Simulation summary

compound; symmetry; system; expt.; functional; calculated energy gap [eV]
BCl; P42/nmc, no. 137; at 0.5 GPa; -; rVV10; 2.83
La2AsSe; Pmmn, no. 59; -; -; DFT-HSE06; 0.00
In5NP2As2; R3m, no. 160; -; -; HSEsol; 0.00
CeScSi; I4/mmm; -1% biaxial strain in the (001) plane; -; DFT-HSE06; 0.00
ordered CdS0.5Se0.5; I41/amd, no. 141; under biaxial strain of +1.5% in the (001) plane; -; DFT-r2SCAN; 0.19
HfSn2GeO8; Imm2, no. 44; -; -; DFT-PBEsol; 1.66
Au2HgSiTe4; I-42m, no. 121; -; -; HSE03; 0.00
ZrSi; Pm-3m, no. 221; -; ZrSi (phase not stated): band gap = 0 eV (metallic, no gap); WC; 0.00
gamma-Ni2SiO4; -; -; -; TASK; 2.20
BaAl2O4; P6322; -; BaAl2O4 (P63): band gap = 5.8 eV (approximate); B1WC; 5.51
CdSiO3; R-3; -; CdSiO3 (P21/c): band gap = 5.1 eV (powder, 10 K, synchrotron UV-VUV luminescence excitation edge); DFT-HSE06; 4.19
SnGeSeTe; P21/m, no. 11; uniaxial strain ε = +2% along [010]; -; AK13; 0.88